## GeSe, ultrathin sheet
DFT (LDA) results
computed largest gap near EF: 2.102 eV
computed HOMO-LUMO gap: 2.102 eV

## CaGe2O5 [Pbam], K substituting for Ca, 1 in 4
hybrid DFT (HSE06) results
computed largest gap near EF: 2.328 eV
computed HOMO-LUMO gap: 2.328 eV
net spin magnetic moment per cell: 1 Bohr magnetons
maximum atom-resolved spin moment: 0.479 Bohr magnetons

## tetragonal ordered In0.25Ga0.5Al0.25Sb [I-4], Vac_In⁰, supercell size: 32 atoms
DFT (PBEsol) results
computed largest gap near EF: 0.229 eV
computed HOMO-LUMO gap: 0.000 eV

## InGaAs2 [I-42m], neutral As vacancy (next to 1 Ga and 3 In), 32-atom cell
hybrid DFT (HSE06) results
computed largest gap near EF: 0.306 eV
computed HOMO-LUMO gap: 0.000 eV
experiment: undoped Ga0.5In0.5As (alloy, F-43m): band gap 0.81 eV

## Cd4ZnTe5 [I-4]
DSH results
computed largest gap near EF: 1.945 eV
computed HOMO-LUMO gap: 1.945 eV
experiment: Cd0.8Zn0.2Te (alloy, F-43m): optical gap 1.57 eV (300 K, transmission cut-on energy, optical transmission)

## monoclinic titanium gallium fluoride (TiGa2F8) [C2/m]
hybrid DFT (HSE06) results
computed largest gap near EF: 3.169 eV
computed HOMO-LUMO gap: 3.169 eV

## ScIn4GaN6 [P3], neutral Ga-on-In antisite (site 1 of 2), 36-atom cell
HSEsol results
computed largest gap near EF: 1.879 eV
computed HOMO-LUMO gap: 1.879 eV

## monoclinic Ag2CO3
hybrid DFT (HSE06) results
computed largest gap near EF: 1.900 eV
computed HOMO-LUMO gap: 1.900 eV
experiment: band gap 2.5 eV (monoclinic)

## AgCu2PS4 [Pmn21], Sb substituting for S (site 1 of 3), 1 in 16
B1WC results
remark: doubtful: the moment doesn't fit the electron count, so bands are partly filled on this k-mesh
computed largest gap near EF: 0.840 eV
computed HOMO-LUMO gap: 0.000 eV
net spin magnetic moment per cell: 0.741 Bohr magnetons
maximum atom-resolved spin moment: 0.248 Bohr magnetons

## VTaO4 [I41md], Hf substituting for Ta, 1 in 6
revM11 results
remark: doubtful: the run may have ended in a false, metastable or unconverged electronic or spin state
computed largest gap near EF: 0.999 eV
computed HOMO-LUMO gap: 0.000 eV

## rhombohedral barium bismuth oxide (BaBiO3) [R3]
DFT (r2SCAN) results
computed largest gap near EF: 1.853 eV
computed HOMO-LUMO gap: 1.853 eV

## monoclinic CaGe3S4 [Pm], Vac_Ca⁰, supercell size: 32 atoms
r2SCAN+rVV10 results
computed largest gap near EF: 0.806 eV
computed HOMO-LUMO gap: 0.000 eV

## orthorhombic rubidium potassium gold antimonide (RbKAuSb) [Ama2], Vac_Au⁰, supercell size: 32 atoms
hybrid DFT (HSE06) results
computed largest gap near EF: 1.212 eV
computed HOMO-LUMO gap: 0.000 eV

## orthorhombic PdRb2SSe [Cmc21], H_i⁰, supercell size: 30 atoms
SCAN+rVV10 results
computed largest gap near EF: 0.735 eV
computed HOMO-LUMO gap: 0.140 eV

## CdSnSiO5 [C2/c], Ga substituting for Si, 1 in 4
hybrid DFT (HSE06) results
computed largest gap near EF: 2.417 eV
computed HOMO-LUMO gap: 1.388 eV
net spin magnetic moment per cell: 1 Bohr magnetons
maximum atom-resolved spin moment: 0.419 Bohr magnetons

## Rb2HgC4N4 [Fd-3m], B substituting for C, 1 in 16
DFT (r2SCAN) results
computed largest gap near EF: 4.161 eV
computed HOMO-LUMO gap: 1.104 eV

## orthorhombic Cu2S4SiZn [Pmn21], Hg_Cu, 1 out of 8
WC results
computed largest gap near EF: 0.658 eV
computed HOMO-LUMO gap: 0.000 eV
experiment: undoped Cu2S4SiZn (orthorhombic, wurtzite-derived, Pmn21): band gap 3.04 eV

## hexagonal O3W [P6/mmm], Si_O (site 1 of 2), with 5.56% silicon
hybrid DFT (HSE06) results
remark: doubtful: the cell isn't fully relaxed
computed largest gap near EF: 1.144 eV
computed HOMO-LUMO gap: 0.000 eV
experiment: O3W (hexagonal, P6/mmm): band gap 2.74 eV (nanostructure, UV-vis diffuse reflectance)

## delafossite CuO2Y [R-3m], Hf_Cu, 1 out of 7
DD-r2SCANH results
computed largest gap near EF: 2.043 eV
computed HOMO-LUMO gap: 2.043 eV
net spin magnetic moment per cell: 1 Bohr magnetons
maximum atom-resolved spin moment: 0.223 Bohr magnetons
experiment: undoped CuO2Y (phase not stated): optical gap 3.5 eV

## cubic potassium lithium aluminum hydride (K2LiAlH6) [Fm-3m], Vac_Li⁰, supercell size: 40 atoms
DFT (r2SCAN) results
computed largest gap near EF: 3.334 eV
computed HOMO-LUMO gap: 0.000 eV

## Cd3ZnSe2Te2 [Pm]
evGW@r2SCAN results
computed largest gap near EF: 1.415 eV
computed HOMO-LUMO gap: 1.415 eV

## trigonal rubidium chromium selenide (RbCrSe2) [P-3m1], Cl_Se, 1 out of 18
hybrid DFT (HSE06) results
computed largest gap near EF: 0.716 eV
net spin magnetic moment per cell: 28 Bohr magnetons
maximum atom-resolved spin moment: 3.491 Bohr magnetons

## GeS2 [P42/nmc]
DFT (LDA) results
computed largest gap near EF: 0.916 eV
computed HOMO-LUMO gap: 0.916 eV
experiment: GeS2 (phase not stated): band gap 3.4 eV

## monoclinic ordered AgGaS1.5Te0.5 [C2], Pb_Ga, 1 out of 8
HSEsol results
computed largest gap near EF: 0.770 eV
computed HOMO-LUMO gap: 0.367 eV
net spin magnetic moment per cell: 1 Bohr magnetons
maximum atom-resolved spin moment: 0.156 Bohr magnetons